Simulation summary

Mg4Sb2O9 (P-3c1) | r2SCAN meta-GGA | κL along the highest-κ direction at 300 K (r2SCAN, BTE) 11.30 W/m·K
Ni2O5Sr3 (Immm, no. 71) | r2SCAN meta-GGA | atomic volume 13.5 Å³ per atom
PbZrO4 (P2/c), (110) surface | r2SCAN meta-GGA | γ_surf 1.16 J m⁻²
ordered CuInTe0.5S1.5 (C2, no. 5), temperature: 300, mass of: In, mass: 69.7 | Boltzmann equation in r2SCAN, with In's mass set to 69.7 | directionally averaged κL at 300 K from the r2SCAN phonon BTE with one element's mass altered 6.14 W/m·K | largest principal value of the r2SCAN BTE lattice thermal conductivity tensor at 300 K with the mass of one element artificially altered 6.38 W/m·K | lowest directional κL at 300 K (r2SCAN, phonon BTE, mass of one element altered) 5.97 W/m·K | lattice thermal conductivity anisotropy κ_max/κ_min at 300 K with one element's mass changed (BTE, r2SCAN) 1.07 | isotopically pure average lattice thermal conductivity at 300 K (r2SCAN, BTE, one element's mass changed) 6.19 W/m·K | average phonon linewidth-to-frequency ratio at 300 K from the r2SCAN Boltzmann transport equation with the mass of one element modified 2.54 %
GeSi7O16 (Immm) | HSE06 hybrid DFT | calculated bandgap 6.73 eV
HgNbTi2 (P4/mmm, no. 123) | r2SCAN meta-GGA | B0 110 GPa
ordered In0.75Ga0.25N (Cm, no. 8) | r2SCAN meta-GGA | formation energy per atom -0.19 eV atom⁻¹
FePO4·H2O (C2/c, no. 15) | r2SCAN+U | formation energy per atom -1.85 eV atom⁻¹
Ge2HoRh2 (105) surface (I4/mmm, no. 139) | r2SCAN meta-GGA | γ_surf 1.36 J m⁻²
ClNSi (Pca21, no. 29) | r2SCAN meta-GGA | magnetization M 0.00 μB per atom
PdSbTe (P213) | rev-vdW-DF2 | magnetization M 0.00 μB per atom
ordered MgGe0.5Si0.5N2 (Pmn21, no. 31) | derived from AMSET without the carriers' screening of phonons (r2SCAN's bands fitted to HSE06's, with spin-orbit coupling), and from the phonons' Boltzmann equation (r2SCAN) | figure of merit zT at 600 K and optimal electron doping, with κl scaled from its 300 K value 0.0057
Ge3NbTi4 (P-31m, no. 162) | r2SCAN meta-GGA | atomic volume 16.4 Å³ per atom
α-silicon nitride (10-12) surface (P31c, no. 159) | r2SCAN+rVV10 | γ_surf 3.14 J m⁻²; vs lab value: Si3N4 (phase not stated): mean surface energy = 1.8 J/m² (powder, clean, not oxidised)
Ruddlesden-Popper barium orthoplumbate (I4/mmm, no. 139) | r2SCAN0 | calculated bandgap 3.61 eV; vs lab value: band gap = 1.7 eV (tetragonal, powder)
Tm4Mo4O11 (Pbam) | r2SCANh | atomic volume 12.1 Å³ per atom; vs lab value: volume = 12.32 Å³/atom (293 K, diffraction)